Simulation summary

* UO2(SeO3) in #11: r²SCAN+rVV10 atomic volume 15 Å3/atom; vs measured: volume 15.22 Å³/atom (diffraction)
* LiAuSe in #67: r²SCAN+rVV10 low-frequency dielectric constant 10
* Si17N21 in C2/m: DD-r²SCANH DD-r2SCANH minimum direct gap minus fundamental gap 0.79 eV
* BiNbS2 in #160: PBEsol E_form -0.9 eV per atom
* InF3 in Pm-3m: r²SCAN low-frequency dielectric constant 5
* YSeCl in P21/m: r²SCAN+D4 (remark: without LO-TO splitting) top zone-centre optical mode 243 1/cm
* δ′-LiAl3 in #221: PBEsol, Reuss's bound at 300 K bulk modulus in the Reuss approximation at room temperature calculated with the PBEsol functional 62 GPa
* YAlSi in #187, compare: structure: BEEF-vdW DFT formation energy E_form (BEEF-vdW) -0.601 eV per atom, BEEF-vdW ensemble standard deviation of the formation energy 0.094 eV per atom, ensemble standard deviation of the energy relative to the lower-energy structure reported in its trial 32 meV per atom, fraction of the ensemble placing it below the lower-energy structure in its trial report 18 %